DFT results

r²SCAN gives cubic Cu3NiTe4 (P-43m, cubic) a lattice parameter along the a axis of 5.765 Å, a calculated density of 6.586 g/cm3, an average nearest-neighbour interatomic distance of 2.528 Å and a mean interatomic distance between tellurium and its 4 nearest neighbouring atoms of 2.534 Å.
HSE predicts that Ba2SrWO6 (C2/m) has a lattice parameter along the a axis of 10.42 Å, a cell length b of 6.030 Å, a unit cell dimension c of 6.120 Å, a calculated density of 6.763 g/cm3, an average nearest-neighbour interatomic distance of 2.124 Å and a lattice angle β of the conventional cell of 124.9 deg.
r²SCAN predicts that Sn substituting for In in ZrPdIn2 (P4/mmm) (1 in 16) has a lattice parameter along the a axis of 3.221 Å, a unit cell dimension c of 7.580 Å, an average distance from the impurity site to the 13 nearest atoms of 3.073 Å and a relative change in volume per atom of 0.052 %.
r²SCAN predicts that an Ag substitutional on Pd (12-fold site) in tetragonal YPd5Al (P4/mmm, tetragonal) (1 in 20) has a lattice parameter along the a axis of 4.104 Å, a unit cell dimension c of 7.003 Å, an average distance from the impurity site to the 12 nearest atoms of 2.917 Å and a relative change in volume per atom of 0.465 %.
r²SCAN predicts that a Pd substitutional on Cu in tetragonal Zr4CuAs (P4/mcc, tetragonal) (1 in 4) has a lattice parameter along the a axis of 6.571 Å, a unit cell dimension c of 5.466 Å, an average distance from the impurity site to the 10 nearest atoms of 2.820 Å and a relative change in volume per atom of 0.706 %.
r²SCAN predicts that Ge substituting for N in CsNO2 (P3121) (5.56% Ge) has a lattice parameter along the a axis of 5.983 Å, a unit cell dimension c of 7.917 Å, an average distance from the impurity site to the 2 nearest atoms of 1.693 Å and a relative change in volume per atom of 1.518 %.
r²SCAN gives triclinic Ba2Se3S (P1, triclinic) a lattice parameter along the a axis of 4.928 Å, a cell length b of 5.387 Å and a unit cell dimension c of 8.578 Å.
HSE gives trigonal LiCaInF6 (P3, trigonal) a lattice parameter along the a axis of 5.691 Å, a unit cell dimension c of 3.556 Å, a calculated density of 4.592 g/cm3, an average nearest-neighbour interatomic distance of 2.168 Å and a mean interatomic distance between lithium and its 6 nearest neighbouring atoms of 2.155 Å.
r²SCAN gives a Ge substitutional on Ga (site 2 of 3) in orthorhombic MgLa2Zn3Ga4 (C222, orthorhombic) (1 in 12) a lattice parameter along the a axis of 6.141 Å, a cell length b of 6.152 Å, a unit cell dimension c of 10.74 Å, an average distance from the impurity site to the 4 nearest atoms of 2.588 Å and a relative change in volume per atom of 0.118 %.
r²SCAN gives tetragonal NiCu2Al3 (P4/mmm, tetragonal) a lattice parameter along the a axis of 2.931 Å and a unit cell dimension c of 8.711 Å.
r²SCAN predicts that a Nb substitutional on W (site 1 of 5) in tetragonal W5GeSi9 (I4mm, tetragonal) (5% Nb) has a lattice parameter along the a axis of 3.225 Å, a unit cell dimension c of 39.31 Å, an average distance from the impurity site to the 10 nearest atoms of 2.631 Å and a relative change in volume per atom of 0.359 %.
r²SCAN gives Cr substituting for W in Ti3WAl2 (P4/mmm) (1 in 4) a lattice parameter along the a axis of 3.209 Å, a unit cell dimension c of 9.271 Å, an average distance from the impurity site to the 14 nearest atoms of 2.868 Å and a relative change in volume per atom of -1.116 %.
r2SCAN+D3(BJ) gives I substituting for Se (site 1 of 3) in ZrSn4S7Se3 (P3m1) (1 in 9) a lattice parameter along the a axis of 3.717 Å, a unit cell dimension c of 30.36 Å, an average distance from the impurity site to the 3 nearest atoms of 3.032 Å and a relative change in volume per atom of 1.635 %.
GGA-PBEsol gives epsilon-In2S3 a lattice parameter along the a axis of 6.573 Å and a unit cell dimension c of 17.61 Å. In experiments on In2S3 (R-3c), a = 6.561, c = 17.57 Å (diffraction).
GGA-PBEsol gives a Ni substitutional on Fe (site 2 of 3) in monoclinic Fe3Co (C2/m, monoclinic) (1 in 24) a lattice parameter along the a axis of 5.614 Å, a cell length b of 11.18 Å, a unit cell dimension c of 2.800 Å, an average distance from the impurity site to the 8 nearest atoms of 2.440 Å and a relative change in volume per atom of -0.077 %.
r²SCAN predicts that Si substituting for S in Cu2HgSnS4 (I-42m) (25% Si) has a lattice parameter along the a axis of 5.521 Å, a unit cell dimension c of 11.36 Å, an average distance from the impurity site to the 4 nearest atoms of 2.421 Å and a relative change in volume per atom of 0.959 %.
r²SCAN gives trigonal GaAl5N3P3 (P3m1, trigonal) a lattice parameter along the a axis of 3.477 Å and a unit cell dimension c of 17.15 Å.
HSE predicts that Cd substituting for Zn in Ba2ZnO2Cl2 (C2/m) (1 in 6) has a lattice parameter along the a axis of 11.77 Å, a cell length b of 4.173 Å, a unit cell dimension c of 7.873 Å, an average distance from the impurity site to the 2 nearest atoms of 2.003 Å and a relative change in volume per atom of 0.693 %.
r²SCAN gives an As substitutional on Te in tetragonal CdTe (P42/mnm, tetragonal) (1 in 16) a lattice parameter along the a axis of 7.925 Å, a unit cell dimension c of 4.655 Å, an average distance from the impurity site to the 4 nearest atoms of 2.603 Å and a relative change in volume per atom of -1.562 %.
r²SCAN predicts that Zn2CdHg2Se2Te3 (P1) has a lattice parameter along the a axis of 7.596 Å, a cell length b of 8.837 Å, a unit cell dimension c of 9.829 Å, a calculated density of 6.545 g/cm3, an average nearest-neighbour interatomic distance of 2.600 Å and a mean interatomic distance between cadmium and its 4 nearest neighbouring atoms of 2.793 Å.
GGA-PBEsol gives rhombohedral Ir4Co (R-3m, rhombohedral) a lattice parameter along the a axis of 2.683 Å, a unit cell dimension c of 32.33 Å, a calculated density of 20.46 g/cm3, an average nearest-neighbour interatomic distance of 2.613 Å and a shortest interatomic distance of 2.567 Å.
r²SCAN predicts that a Ni substitutional on Ru in tetragonal SrRuO3 (I4/mcm, tetragonal) (1 in 8) has a lattice parameter along the a axis of 5.505 Å, a unit cell dimension c of 7.984 Å, an average distance from the impurity site to the 6 nearest atoms of 2.019 Å and a relative change in volume per atom of -0.286 %.
HSE gives ZnTaNO2 (I4/mcm) a lattice parameter along the a axis of 5.311 Å, a unit cell dimension c of 8.045 Å, a calculated density of 8.556 g/cm3, an average nearest-neighbour interatomic distance of 2.066 Å and a mean interatomic distance between zinc and its 8 nearest neighbouring atoms of 2.505 Å.
r²SCAN gives a Bi substitutional on Ru in pyrite-type RuO2 (25% Bi) a lattice parameter along the a axis of 5.055 Å, an average distance from the impurity site to the 6 nearest atoms of 2.349 Å and a relative change in volume per atom of 13.48 %.
GGA-PBEsol gives a Ni substitutional on Pt (site 2 of 5) in tetragonal CrPt12Sn3 (P4/mmm, tetragonal) (1 in 24) a lattice parameter along the a axis of 3.958 Å, a unit cell dimension c of 15.87 Å, an average distance from the impurity site to the 12 nearest atoms of 2.786 Å and a relative change in volume per atom of -0.822 %.
r²SCAN gives Bi substituting for Ge in a sheet of AlGeTe3 (1 in 4) a lattice parameter along the a axis of 4.114 Å, a cell length b of 7.020 Å, a height difference Δz between the highest and lowest atoms of 8.256 Å, an average distance from the impurity site to the 6 nearest atoms of 3.096 Å and a per-atom area change ΔA/A_0 of 2.993 %.
r²SCAN predicts that a Sn substitutional on Ga in L12 ScGa3 (Pm-3m, cubic) (1 in 24) has a lattice parameter along the a axis of 4.106 Å, an average distance from the impurity site to the 12 nearest atoms of 2.967 Å and a relative change in volume per atom of 2.044 %.
r²SCAN gives Cd substituting for Mg (10-fold site) in Mg5YPt (Cmcm) (1 in 30) a lattice parameter along the a axis of 4.279 Å, a cell length b of 10.08 Å, a unit cell dimension c of 14.25 Å, an average distance from the impurity site to the 10 nearest atoms of 3.119 Å and a relative change in volume per atom of -0.309 %.
HSE gives a 2D sheet of SnPt3S8 a lattice parameter along the a axis of 3.559 Å, a cell length b of 12.29 Å and a height difference Δz between the highest and lowest atoms of 2.795 Å.
r²SCAN predicts that tetragonal Sr2AgGa (P4/mmm, tetragonal) has a lattice parameter along the a axis of 3.842 Å and a unit cell dimension c of 8.010 Å.
r²SCAN predicts that an As substitutional on Se (site 1 of 3) in triclinic Sn5TeSe5 (P-1, triclinic) (1 in 15) (remark: doubtful: the cells may differ in a second way, such as a distortion that only some of them made, so their differences needn't come from the stated change) has a lattice parameter along the a axis of 6.193 Å, a cell length b of 7.264 Å, a unit cell dimension c of 8.456 Å and a relative change in volume per atom of 2.868 %.
r²SCAN gives LaPd4Se2 (P42/mnm) a lattice parameter along the a axis of 7.823 Å and a unit cell dimension c of 4.184 Å.